DFT results

stannite SnCdCu2S4 [I-42m, No. 121] (at 3 GPa) was studied in revPBE0, where its atomic volume equals 21.0 A^3/atom.

Within BEEF-vdW, GaLa3 [I4/mmm, No. 139] is found to have an atomic volume of 30.5 A^3/atom.

GaAgZr2 [Pmm2, No. 25] was studied in PBEsol, where its DOS within ~0.2 eV of EF equals 0.709 states/eV per atom, its average band velocity magnitude at EF equals 2.906 10⁵ m/s, its unscreened plasma energy averaged over polarisation directions equals 3.364 eV and its ρ0λ averaged over transport directions equals 16.34 10⁻¹⁶ Ω m².

Within HSE06, GaAl2CuLa [I4mm, No. 107] (+3% biaxial strain in the (001) plane) is found to have an atomic volume of 20.1 A^3/atom.

Within HSE06, ordered ZnSn0.5Si0.5As2 [I-42m, No. 121] (+1.6% biaxial strain in the (001) plane) is found to have a lattice parameter a of 5.802 Å, a lattice constant c of 11.32 Å, a D_calc of 5.030 g/cm3, a mean nearest-neighbour (NN) spacing of 2.443 Å, a minimum first-shell distance around Si of 2.391 Å and a largest Si–ligand distance in the first coordination shell of 2.391 Å.

Cu2SrF6 [P-31m, No. 162] (on the lattice of SrNi2F6) was studied in r2SCAN+rVV10, where its total magnetic moment per atom equals 0.22 μB/atom.

Within PBEsol, ordered Ba0.25Ca0.75Ge2 [R32, No. 155] (-1.5% uniaxial strain along [0001]) is found to have a calculated band gap of 0.00 eV.

Within TASK, InGa3P4 [R3m] is found to have a calculated direct band gap of 2.001 eV.

Within PBEsol, beta-MoB [Cmcm, No. 63] (-0.8% biaxial strain in the (001) plane) is found to have an atomic volume of 10.1 A^3/atom. In experiments on unstrained MoB (I41/amd), the volume is 10.23 Å³/atom (diffraction).

GaAgBe2Se4 [I-42m, No. 121] was studied in HSE06, where its E_form equals -0.69 eV per atom.

Within PBEsol, ordered Na0.5Cs0.5CaCl3 [R3, No. 146] is found to have a bulk modulus B0 of 25 GPa.

ordered Mg0.75Cd0.25O [Imm2, No. 44] was studied in PBEsol, where its hole effective mass (harmonic mean over directions) equals 1.968 m_e, its Voigt–Reuss–Hill shear modulus equals 46.07 GPa, its modulus of elasticity (Hill average) equals 123.2 GPa, its ν_VRH equals 0.337 and its isotropic aggregate VP equals 6.656 km/s.

Within r2SCAN, TlGe2Sb [I-42d, No. 122] is found to have an atomic volume of 30.2 A^3/atom.

Within r2SCAN, CuAuCa2P2 [P-6m2, No. 187] (+0.5% biaxial strain in the (10-10) plane) is found to have an atomic volume of 19.8 A^3/atom.

SnScMg2 [P4/mmm, No. 123] was studied in LDA, where its atomic volume equals 20.5 A^3/atom.

Pb4AsI5 [C2/m, No. 12] was studied in PBEsol, where its E_form equals -0.63 eV per atom.